Computed values

We ran HSE06+D3 on C18H12P4 [P-1] (under 1 GPa) and found that its calculated minimum direct band gap is 1.241 eV.
When ThCuPO [P4/nmm] (-1% equibiaxial strain in (110)) is calculated with r²SCAN, the εzz (z normal to the (110) plane) is 0.824 %.
We ran PBEsol0 on Cs4ZnCdSb2H2 [Pm] (uniaxial strain ε = -1% along [001]) and found that its calculated band gap Eg is 2.55 eV.
We ran r²SCAN on AgCu2Al [Pm] (uniaxial strain ε = +2.4% along [010]) (remark: doubtful) and found that its strain energy is 1.300 meV/atom.
When Cs2US4 [I4/mmm] is calculated with GGA-PBEsol, the c13 is 10.03 GPa, the c33 is 38.49 GPa, the c44 is 4.22 GPa and the Hill-averaged Poisson ratio is 0.309.
When NaBa4Ta3O12 [Im-3m] (applied [110]–[001] shear of +4.5%) is calculated with MACE-MPA-0 (machine-learned potential), the strain energy is 7.124 meV/atom and the shear stress τ is 3.440 GPa.
When Ca3RhCu [P21/m] is calculated with r²SCAN, the average Rh-site bond length (8 nearest neighbors) is 3.036 Å.
We ran HSEsol on Zr2PtPdGa2 [P-6m2] and found that its calculated band gap Eg is 0.00 eV.
We ran PET-OMat-S (machine-learned potential) on HfTi2VO8 [C222] (-0.8% biaxial strain in the (100) plane) and found that its strain energy is 0.898 meV/atom and its mean in-plane normal stress in the tension-positive convention is -1.549 GPa.
We ran WC on SrZnSi [P-6m2] (on the lattice of LaZnSi) and found that its calculated band gap Eg is 0.00 eV.
When PbMgSn3Se2Te3 [Amm2] (-1% biaxial strain in the (001) plane) is calculated with r²SCAN, the mean in-plane normal stress in the tension-positive convention is -1.323 GPa.
When BSe [R-3m] is calculated with LDA, the cell volume per atom is 15.5 Å³/atom.
When Pb2ZrTiO6 [Pmm2] is calculated with LDA (remark: doubtful: it includes the strain energy of another functional's geometry), the formation energy from the elements is -2.64 eV atom⁻¹.
We ran MS0 on Hf5Te4 [I4/m] (-0.5% equibiaxial strain in (001)) and found that its near-Fermi-level density of states (DOS, window half-width ≈ 0.2 eV) is 0.529 states/eV per atom.
We ran r²SCAN on Pd3S [Cmcm] (uniaxial strain ε = +1.5% along [100]) and found that its near-Fermi-level density of states (DOS, window half-width ≈ 0.2 eV) is 0.352 states/eV per atom, its strain energy is 1.342 meV/atom and its stress along the uniaxial loading direction (positive for tension) is 1.672 GPa.
When NiZn2In [P63/mmc] (at the lattice parameters of NiZn2Al) is calculated with HSE, the near-Fermi-level density of states (DOS, window half-width ≈ 0.2 eV) is 0.178 states/eV per atom.
We ran r²SCAN on Mg2Cd5STe6 [Cm] (-1% uniaxial strain along [010]) and found that its distance from cadmium to the furthest atom in its first coordination sphere is 2.849 Å and its average transverse strain is 0.336 %.
We ran GGA-PBEsol on Co5Al [P4/mmm] (at the lattice parameters of Pt5Al) and found that its near-Fermi-level density of states (DOS, window half-width ≈ 0.2 eV) is 1.383 states/eV per atom, its degree of spin polarisation around EF is -73.23 % and its largest local spin magnetic moment μ_spin is 1.906 Bohr magnetons.
We ran HSE on TiC [P-6m2] (at the lattice parameters of MoC) and found that its calculated band gap Eg is 0.00 eV.
We ran r²SCAN on Sc9Al3O2 [P-3m1] and found that its length of lattice vector a is 6.229 Å, its lattice constant c is 7.643 Å, its mass per unit volume is 3.346 g/cm3, its mean nearest-neighbor separation is 2.397 Å, its shortest bond length from O to its first coordination sphere is 2.181 Å and its distance from oxygen to the furthest atom in its first coordination sphere is 2.218 Å.
We ran PET-MAD-S 1.6 (machine-learned potential) on CaAgPb2 [P4/nmm] and found that its cell volume per atom is 26.7 Å³/atom.
We ran r²SCAN on AlAu3O6 [C2/m] (uniaxial strain ε = +0.5% along [010]) and found that its strain energy is 0.203 meV/atom and its stress along the uniaxial loading direction (positive for tension) is 1.168 GPa.
We ran GGA-PBEsol on SrRu2S6 [P-31m] and found that its cell volume per atom is 18.5 Å³/atom.
When C4H8N10O8 [P-1] (+1.6% equibiaxial strain in (010)) is calculated with r2SCAN+rVV10, the cell volume per atom is 9.5 Å³/atom. Measurements on unstrained C4H8N10O8 (P-1) find a volume of 9.79 Å³/atom (296 K, diffraction).
When Co2NiAg3 [P3m1] (-1% equibiaxial strain in (0001)) is calculated with r²SCAN, the net magnetization is 0.75 μB per atom.
We ran PET-OMat-S (machine-learned potential) on Pd2Pt2Ni7 [C2/m] and found that its formation energy from the elements is -0.03 eV atom⁻¹.
When V3GeN [Cmcm] is calculated with GGA-PBEsol, the near-Fermi-level density of states (DOS, window half-width ≈ 0.2 eV) is 0.767 states/eV per atom.
We ran r²SCAN on Ge2ZrSnO6 [Pm] and found that its average electron effective mass is 0.66 m0.
When MnGa2SbO8 [Cmmm] is calculated with r²SCAN, the length of lattice vector a is 6.325 Å, the lattice constant b is 6.462 Å, the lattice constant c is 5.985 Å, the mass per unit volume is 6.029 g/cm3 and the mean nearest-neighbor separation is 1.904 Å.
When W2PtCo2Si4 [P3m1] is calculated with GGA-PBEsol, the near-Fermi-level density of states (DOS, window half-width ≈ 0.2 eV) is 0.528 states/eV per atom, the shear modulus (VRH average) is 57.54 GPa, the VRH Young's modulus is 158.4 GPa, the c11 is 279.8 GPa, the c12 is 172.4 GPa and the c13 is 179.0 GPa.
We ran GGA-PBEsol on baddeleyite-type HfO2 (applied [010]–[001] shear of +4.5%) and found that its strain energy is 7.381 meV/atom and its shear stress τ is 4.607 GPa.
When InAlPAs [Cm] is calculated with r²SCAN, the formation energy from the elements is -0.52 eV atom⁻¹.